Computed values

- LuY2Ni2 [Pnnm]: DFT (PBE) lattice parameter a 9.382 Å, lattice constant b 12.67 Å, c-axis lattice parameter 3.705 Å
- As1 Mg3 Sb1 [Cmme], at 1.5 GPa: DFT (PBEsol) lattice parameter a 8.596 Å, lattice constant b 9.263 Å, c-axis lattice parameter 6.304 Å, theoretical density 3.567 g cm⁻³, mean nearest-neighbor separation 2.677 Å
- B1 C1 La1 [I4mm]: DFT (PBEsol) lattice parameter a 3.976 Å, c-axis lattice parameter 6.812 Å, theoretical density 4.988 g cm⁻³, mean nearest-neighbor separation 1.805 Å
- N5 Sc4 Y1 [I4/mmm]: DFT (PBEsol) lattice parameter a 3.232 Å, c-axis lattice parameter 22.74 Å, theoretical density 4.737 g cm⁻³, mean nearest-neighbor separation 2.213 Å, shortest center-to-vertex distance in the N coordination polyhedron 2.194 Å, longest N bond length in the first coordination shell 2.384 Å
- F6 Pt1 Zn1 [R-3]: DFT (PBE) lattice parameter a 5.145 Å, c-axis lattice parameter 13.88 Å, theoretical density 5.863 g cm⁻³, mean nearest-neighbor separation 1.979 Å [lab value: a = 4.98, c = 13.82 Å (diffraction), density 6.31 g/cm³ (LiSbF6 type, powder)]
- Mg2AuIn [Pmm2], -1% biaxial strain in the (010) plane: DFT (PBE) lattice parameter a 3.427 Å, lattice constant b 4.545 Å, c-axis lattice parameter 5.358 Å, theoretical density 7.172 g cm⁻³, mean nearest-neighbor separation 2.922 Å, shortest center-to-vertex distance in the In coordination polyhedron 2.983 Å
- hexagonal GST-147 [P-3m1], +2% biaxial strain in the (0001) plane: rVV10 lattice parameter a 4.465 Å, c-axis lattice parameter 23.44 Å, theoretical density 5.962 g cm⁻³, mean nearest-neighbor separation 3.096 Å, shortest center-to-vertex distance in the Ge coordination polyhedron 3.083 Å, longest Ge bond length in the first coordination shell 3.083 Å [lab value: unstrained GeSb4Te7 (hexagonal, P-3m1): a = 4.21, c = 23.65 Å; unstrained GeSb4Te7 (trigonal, P-3m1): density 6.503 g/cm³ (calculated from lattice parameters)]
- C5 Si4 Ta1 [P3m1]: r2SCAN meta-GGA lattice parameter a 3.138 Å, c-axis lattice parameter 13.07 Å, theoretical density 5.265 g cm⁻³, mean nearest-neighbor separation 1.912 Å, shortest center-to-vertex distance in the Ta coordination polyhedron 2.031 Å, longest Ta bond length in the first coordination shell 2.160 Å